[vdW-DF3-opt2] rock-salt BrRb (space group Fm-3m): G (polycrystalline average) = 7.45 GPa, isotropic Young's modulus = 19.3 GPa, isotropic Poisson's ratio = 0.292, C11 = 39.8 GPa, C12 = 3.2 GPa, C13 = 3.2 GPa [experiment: shear modulus 6.46 GPa (NaCl structure, polycrystal, 298 K, Voigt-Reuss-Hill average of single-crystal constants, from single-crystal elastic constants), Young's modulus 17 GPa (polycrystal, 298 K), Poisson's ratio 0.267 (298.15 K), C11 31.52 GPa (cubic, single crystal, 300 K), C12 4.71 GPa (single crystal, 220 K)]
[MS2] A15 Mo3Ga (space group Pm-3n): a = 4.925 Å [experiment: a = 4.943 Å (β-W type)]